Calculated properties

Ga₂HfMg [P4/mmm]
functional: PBEsol
remark: without LO-TO splitting
highest phonon wavenumber at q = 0 (without LO–TO splitting): 299 cm⁻¹

magnesium indium sulfide [P4̄2m]
functional: HSE06
lowest zone-centre optic mode frequency (negative when imaginary): 70.10 cm⁻¹

ZrAu [P4/mmm], on the lattice of TiAu
functional: PBEsol+SOC
N(E) within ~0.2 eV of EF: 0.724 states/eV per atom
Fermi-surface average of vF: 6.674 10⁵ m/s

Au₄RhSc [C2/m]
functional: TM
N(E) within ~0.2 eV of EF: 0.548 states/eV per atom

Ga₂CuLiSe₄ [I4̄2m], -0.5% uniaxial strain along [100]
functional: PBEsol
remark: without LO-TO splitting
highest phonon wavenumber at q = 0 (without LO–TO splitting): 387 cm⁻¹

HfSc₂SrO₆ [R3]
functional: HISS
lowest zone-centre optic mode frequency (negative when imaginary): 119.7 cm⁻¹

VAlBa₂O₆ [Fm3̄m]
functional: AM05
hole eff. mass (directional harmonic avg.): 1.165 m_e

LiAgNaSb [P6₃mc]
functional: LDA
atomic volume: 20.3 Å³/atom

InZn₂Sr [F4̄3m]
functional: HSE06
ΔHf: -0.09 eV/atom

PdLaGe [I4₁md]
functional: PET-OMat-S (machine-learned potential)
lowest zone-centre optic mode frequency (negative when imaginary): 52.98 cm⁻¹

Sn₃S₂I₂ [C2/m]
functional: optB88-vdW
atomic volume: 34.8 Å³/atom

SnGe₃ [P4̄m2]
functional: LAK
ΔHf: 0.05 eV/atom

Ti₂S₃Se [C2/m], on the lattice of Zr2S3Se
functional: GW (G0W0 from PBEsol)
calculated lowest direct bandgap: 1.401 eV

LaAgO₂ [R3̄m]
functional: PET-MAD-S 1.6 (machine-learned potential)
lowest zone-centre optic mode frequency (negative when imaginary): 84.60 cm⁻¹

Ca₃GeO [Imma], +1.5% biaxial strain in the (001) plane
functional: r2SCAN
atomic volume: 21.3 Å³/atom
observed: unstrained Ca3GeO (Pm-3m): volume = 21.14 Å³/atom (diffraction)

Mo₂Ta [Fd3̄m]
functional: SOGGA
ΔHf: 0.05 eV/atom

magnesia [P3m1]
functional: HSE06
calculated lowest direct bandgap: 5.114 eV
observed: MgO (Fm-3m): band gap = 7.83 eV

Al₃Ga₂TlAs₆ [P3m1]
functional: PBEsol+SOC
atomic volume: 23.9 Å³/atom

Nb₄B₂SnS [P6̄m2]
functional: r2SCAN
ΔHf: -0.77 eV/atom

ScK₂CsP₂O₈ [P3̄m1]
functional: r2SCAN
calculated bandgap energy: 4.77 eV

ZnCuGe [F4̄3m]
functional: vdW-DF3-opt1
atomic volume: 15.4 Å³/atom

Ni₅Ta [P6̄2m]
functional: vdW-DF-cx
atomic volume: 11.5 Å³/atom

Pd₂HfMg [Fm3̄m]
functional: LDA
atomic volume: 16.2 Å³/atom

yttrium oxyorthogermanate [Cmc2₁], +2% biaxial strain in the (001) plane
functional: HSE06
calculated bandgap energy: 3.86 eV